DFT results

- tetragonal La2O2Te (I4/mmm): DFT (PBE) calculated energy band gap 2.03 eV
- monoclinic Al2O4Sr: r2SCAN0 calculated energy band gap 7.12 eV [measured: optical gap 6.5 eV (onset of fundamental absorption in VUV spectra)]
- Na2Be4(B2O5)(BO3)2 (P1), on the r2SCAN structure: r2SCAN0 calculated energy band gap 7.91 eV
- 2D layered perovskite Cs3I9Sb2, geometry optimized at the r²SCAN+rVV10 level: HISS calculated energy band gap 1.98 eV [measured: band gap 2.04 eV (2D layered, approximate)]
- orthorhombic H3O6RbSe2 (P212121): r2SCANh calculated energy band gap 5.48 eV [measured: optical gap 4.84 eV (single crystal, 293 K, optical absorption edge)]
- NaCl-type HK: r2SCAN+D3 calculated energy band gap 3.88 eV
- orthorhombic GaS9SbSm4 (Aea2): DFT-LDA (remark: 4f levels left out) calculated energy band gap 2.00 eV [measured: optical gap 2.23 eV (orthorhombic)]
- zinc-blende BeS (F-43m): SCAN calculated energy band gap 3.61 eV [measured: band gap 5.5 eV]